Calculations on a sheet of Hf2Te3S3 in Pm (3 layers) with PBE+D3(BJ) (remark: doubtful) yield a work function of 4.7 eV.
With r2SCAN meta-GGA, we obtain for a neutral O interstitial in CuInSe2 in P-4m2 (32-atom cell) a maximum change in position of a host atom of 0.490 Å.
With HSE06@PBE, we obtain for the (10-10) surface of NaNbS2 in P63/mmc (5.9 Å film) a VBM depth below vacuum of 4.3 eV.
With MACE-MPA-0 (machine-learned potential), we obtain for La6YLuO12 in R-3 a bulk elastic modulus of 110 GPa.
Calculations on a neutral sodium vacancy defect (site 1 of 2) in Na2H6SeSO10 in P1, #1 (40-atom cell, from the pure elements) with DFT-LDA (remark: doubtful: it includes the strain energy of another functional's geometry) yield a defect formation enthalpy ΔHf of 6.0 eV.
With GFN1-xTB (tight binding), we obtain for Zr2SnPtS8 in C2/m, #12 (remark: doubtful: it relaxed to a cell whose proportions differ from the given one's by over 8%) an atomic volume of 19 Å^3/atom.
Calculations on MoCrAl in I4mm with DFT (PBE) (remark: doubtful) yield a cell length a of 3.098 Å and a lattice constant c of 8.862 Å.
With DFT (PBE), we obtain for a neutral nitrogen vacancy defect (site 1 of 3) in Sc6In2GaN9 in P-31m, #162 (36-atom cell, from the pure elements) a defect formation enthalpy ΔHf of 2.0 eV.
Calculations on CuO in P42/mmc, #131 with PET-OMat-S (machine-learned potential) yield an atomic volume of 11 Å^3/atom. In the lab, CuO (C2/c) shows a volume of 10.13 Å³/atom (diffraction).
With DFT-LDA, we obtain for a neutral platinum-on-selenium antisite defect in a sheet of PtSe2 (36-atom cell, Se-rich) (remark: doubtful: it includes the strain energy of another functional's geometry) a defect formation enthalpy ΔHf of 3.1 eV.
Calculations on a (110) slab of CaF2-type CoSi2 (9.4 Å film) with DFT (PBE) yield a work function of 4.7 eV. Experiment gives CoSi2 (Fm-3m) a work function of 4.62 eV (polycrystal).
With DFT (PBEsol), we obtain for the (11-20) surface of In2PSb in R3m (4.4 Å film) a surface energy σ of 0.4 J/m².
Calculations on Nb2W2Mo in C2/m, #12 with DFT-LDA yield an atomic volume of 16 Å^3/atom.
With WC, we obtain for Y substituting for Zr in ZrO2 in P42/nmc (1 in 8) (remark: doubtful: it includes the strain energy of another functional's geometry) a substitution energy E_sub of 2.2 eV.
With PET-OMat-S (machine-learned potential), we obtain for PtPdSi2 in P21/m, #11 a bulk elastic modulus of 157 GPa.
Calculations on the (001) surface of CoNiSi4 in C2/m (12.9 Å film) with DFT (PBEsol) yield a surface energy σ of 2.0 J/m².
With DFT (PBE), we obtain for the (11-20) surface of CuInS2 in P63/mmc (7.9 Å film) a VBM depth below vacuum of 5.8 eV. As measured, CuInS2 (I-42d) has an ionisation energy of 5.05 eV.
Calculations on InAlCTe in R3m, #160 with DFT (PBEsol) yield a cell length a of 3.858 Å, a lattice constant c of 20.48 Å, a calculated density of 5.311 g cm⁻³, an average nearest-neighbour interatomic distance of 2.190 Å and a minimum distance between any two atoms of 1.930 Å.
With HSE06@PBE, we obtain for a (0001) slab of α-quartz SiO2 (10.9 Å film) a calculated direct band gap of 5.755 eV. When bulk SiO2 (P42/mnm) is measured, the optical gap is 8.75 eV (single crystal, 290 K, optical absorption threshold).
With PBE+D3(BJ), we obtain for arsenic incorporated on the selenium sublattice (next to 1 Mo and 2 Nb) in NbMoSe4 in Pmma, #51 (1 in 16) an average DOS within approximately ±0.4 eV of the Fermi level of 0.538 states/eV per atom.
Calculations on a (110) slab of NiCu2Al in F-43m, #216 (8.1 Å film) with DFT (PBE) yield an average DOS within approximately ±0.2 eV of the Fermi level of 0.410 states/eV per atom.
With DFT (PBEsol), we obtain for tetragonal perovskite SrHfO3 an atomic volume of 13 Å^3/atom.
With DFT (PBE), we obtain for a neutral antimony vacancy defect in Al2AsSb in P3m1, #156 (36-atom cell) a calculated widest DOS gap near the Fermi level EF of 0.377 eV and a calculated HOMO-LUMO gap of 0.000 eV.
With DFT (PBEsol), we obtain for a (111) film of LiAu3 (about 9 Å thick) a work function of 4.7 eV.
With PBE+D4, we obtain for AuAg4In3 in P-6m2 an average DOS within approximately ±0.4 eV of the Fermi level of 0.313 states/eV per atom.
Calculations on a (101) slab of phi-AgIn2 in I4/mcm, #140 (6.7 Å film) with WC yield a work function of 3.9 eV.
Calculations on a (10-10) film of CsY (about 8 Å thick) with r2SCAN meta-GGA yield an average DOS within approximately ±0.2 eV of the Fermi level of 1.622 states/eV per atom.
Calculations on a (11-20) slab of Cd4HgS5 in R3m, #160 (6.3 Å film) with DFT (PBE) yield a conduction band minimum below the vacuum level of 4.3 eV.
Calculations on a (10-10) film of BaCl2 (about 14 Å thick, with F for the outermost Cl) with HSE06@PBE yield a conduction band minimum below the vacuum level of 1.6 eV.
Calculations on the (11-20) surface of NaLaO2 in R-3m (5.5 Å film) with DFT (PBEsol) yield a surface energy σ of 1.2 J/m².
Calculations on the (11-20) surface of In5NP2As2 in R3m (4.2 Å film) with DFT (PBE) yield a calculated direct band gap of 1.474 eV.
With HSE06@PBE, we obtain for K8ZnHgP2As2 in Pm a calculated Eg of 1.5 eV.